Calculated properties

Ga₂SeS, ultrathin sheet, +1% equibiaxial in-plane strain; PET-OMAD-S+D3(BJ) (machine-learned potential); energy relative to the unstrained cell: 1.753 meV/atom; mean in-plane stress, positive in tension: 0.953 N/m
NbNBr, sheet; PBEsol (remark: doubtful); work function: 4.85 eV
MgZnO₂ (P3m1); PBE0@PBE; calculated band gap: 4.21 eV; vs expt.: MgZnO2 (alloy, P63mc): band gap = 4.5 eV (film)
BaSrHfTiO₆ (F4̄3m); revPBE (remark: doubtful); hole mass (harmonic mean over directions): 1.271 m_e
K₂TeOF₄ (Cmcm), at 4.5 GPa; PBEsol (remark: doubtful); hole mass (harmonic mean over directions): 6.403 m_e
Hg₂InAs (P6₃/mmc), at 2 GPa; PBEsol (remark: doubtful); density of states within about 0.2 eV of the Fermi level: 0.253 states/eV per atom
rhombohedral GeTe, (101̄0) plane strained biaxially by -1.6%; PBE; energy relative to the unstrained cell: 2.777 meV/atom; mean in-plane stress, positive in tension: -0.964 GPa
κ-carbide Fe₃AlC; PBEsol; magnetic moment: 0.58 μB per atom
Zn₂Cd₂Se₃Te (Pmm2); SevenNet-l3i5 (machine-learned potential); shear modulus (Hill average): 16.95 GPa; Young's modulus (Hill average): 45.41 GPa; Poisson's ratio (Hill average): 0.340; longitudinal speed of sound in a polycrystal: 3.623 km/s; transverse speed of sound in a polycrystal: 1.784 km/s; elastic Debye temperature: 196.2 K
hexagonal VB₂; PET-MAD-S 1.6 (machine-learned potential); volume: 7.7 Å³ per atom; vs expt.: volume = 7.82 Å³/atom (diffraction)
Rb₂N₂O₃Se₂S (Pm), (001) plane strained biaxially by +1.6%; PBEsol; lattice constant a: 5.755 Å; lattice constant b: 6.360 Å; lattice constant c: 6.709 Å; density: 2.974 g/cm³; mean distance to the nearest neighbour: 1.769 Å; shortest distance from N to its first shell of neighbours: 1.244 Å
In₄TeSe₂S (Fmm2); r2SCAN; calculated band gap: 0.20 eV